According to PBE, TiO2-II (Pbcn, #60) has a volume per atom of 10.5 Å3/atom. In the lab, TiO2 (P42/mnm) shows a volume of 10.40 Å³/atom (diffraction). According to SevenNet-l3i5 (machine-learned potential), tetragonal FeNi2 (I4/mmm, #139) has a volume per atom of 11.4 Å3/atom. According to r2SCAN, HfTa2ZrSi4 (Pmm2) (-1% biaxial strain in the (001) plane) has a volume per atom of 16.8 Å3/atom. At the PET-OMAD-S (machine-learned potential) level, monoclinic AgAlSeTe (Cc, #9) (biaxial ε_∥ = -1.2%, (001) plane) shows a volume per atom of 26.7 Å3/atom. At the SevenNet-0 (machine-learned potential) level, orthorhombic Li2TaNbO6 (Amm2, #38) (under 10 GPa pressure) shows a volume per atom of 12.7 Å3/atom. At the r2SCAN level, beta′-MgAg shows a volume per atom of 18.0 Å3/atom. In the lab, it shows a volume of 18.16 Å³/atom (diffraction). At the SevenNet-0 (machine-learned potential) level, MnGa4 (Im-3m) (-1.5% uniaxial strain along [111]) shows a volume per atom of 17.5 Å3/atom. At the rev-vdW-DF2 level, trigonal SnSeS (P-3m1, #164) shows a volume per atom of 24.1 Å3/atom. At the LDA level, trigonal Cr2Nb2C3Si (P3m1, #156) (biaxial ε_∥ = +0.5%, (0001) plane) shows a volume per atom of 10.7 Å3/atom. At the PBE level, simple cubic Bi shows a volume per atom of 35.1 Å3/atom. Measurements on Bi (R-3m) find a volume of 35.38 Å³/atom (diffraction). At the r2SCAN level, body-centered cubic Ti shows a volume per atom of 17.9 Å3/atom. Measurements on it find a volume of 17.68 Å³/atom (298 K, diffraction). At the optB88-vdW level, hexagonal WNb2ReS8 (P-6m2, #187) shows a volume per atom of 19.1 Å3/atom.